compound  space group  system  functional  remark  result  experiment
RbFe(OH)F3  Pnma  -  r2SCAN meta-GGA  -  energy above competing phases 15 meV/atom  -
NaGaO2  I-42d  -  HSE06 hybrid DFT  -  volume 13.0 Å³ per atom  NaGaO2 (Pna21): volume 13.12 Å³/atom (diffraction)
CsIO3 (cesium iodate)  R3m  -  r²SCAN+rVV10  -  density 5.19 g/cm³; energy above competing phases -89 meV/atom; cohesive energy 3.25 eV/atom  CsIO3 (cubic, Pm-3m): density 4.85 g/cm³
CaFeF5  C2/c  -  r2SCAN meta-GGA  -  volume 14.4 Å³ per atom  CaFeF5 (P21/c): volume 14.11 Å³/atom (diffraction)
TiNb4  I4/mmm  -  DFT (PBE)  -  shear modulus 12 GPa; Young's modulus 35 GPa  -
Pb(OH)2 (lead hydroxide)  P21  -  r²SCAN+rVV10  -  energy of formation -1.11 eV per atom  Pb(OH)2 (orthorhombic): formation enthalpy -514.6 kJ/mol (298 K)
SrNd2O4  Pnma  -  r2SCAN meta-GGA  -  density 6.56 g/cm³; energy above competing phases 25 meV/atom  -
NiPd2Zn  P4/mmm  -  r2SCAN meta-GGA  -  net moment 0.28 μB per atom  -
Ra2BaBr6  I4/mmm  -  r²SCAN+rVV10  -  density 5.02 g/cm³; energy above competing phases 24 meV/atom; cohesive energy 4.11 eV/atom  -
Zn2CoMnO4  Pm  -  r²SCAN+U+rVV10  the magnetic order is undecided  largest atomic moment 3.98 μB; magnetisation 0.24 T; lead of parallel spins over the best other order -89 meV per magnetic atom  -
La3Y2NiPb3  P63/mcm  -  DFT (PBE)  -  volume 30.2 Å³ per atom  -
PbS2O7  C2  -  r²SCANh  -  theoretical least direct gap 6.29 eV; theoretical band gap with spin-orbit coupling 5.50 eV; density 3.96 g/cm³  -
Cs3Au3As2  Cmce  -  r²SCAN+rVV10  -  density 6.95 g/cm³; energy above competing phases 15 meV/atom; cohesive energy 3.06 eV/atom  -
BaVF4  Cmc21  -  r2SCAN meta-GGA  -  theoretical least direct gap 2.19 eV  -
MgGa2Te4  I-4  -  HSE06 hybrid DFT  -  theoretical band gap 2.17 eV  -
Rb2LiWCl6  P4/mmm  -  r²SCAN+U+rVV10  -  energy of formation -1.69 eV per atom  -
VTcCl6  R-3  -  r²SCAN+U  -  energy of formation -1.18 eV per atom  -
FeUO4 (iron uranate)  Pna21  -  r²SCAN+U  -  energy of formation -2.62 eV per atom  FeUO4 (Pbcn): formation enthalpy -1600 kJ/mol (powder, oxide melt solution calorimetry)
TbCoGe2  Cmcm  -  DFT (PBE)  -  volume 17.9 Å³ per atom  -
Mn2FeH6  Fm-3m  -  r2SCAN meta-GGA  -  theoretical band gap 1.91 eV  -
KMo2AsTe  P-6m2  -  r²SCAN+rVV10  -  bulk modulus 27 GPa  -
Li3V7O10  P1  -  r²SCAN+U  -  density 4.85 g/cm³  -
Cs2KAg2Cl5  Immm  -  HSE06 hybrid DFT  -  volume 33.3 Å³ per atom  -
LuMnCo4  Cmmm  transition: Curie  PBE linear response, mean field  -  mean-field Curie temperature by linear response 1334 K  -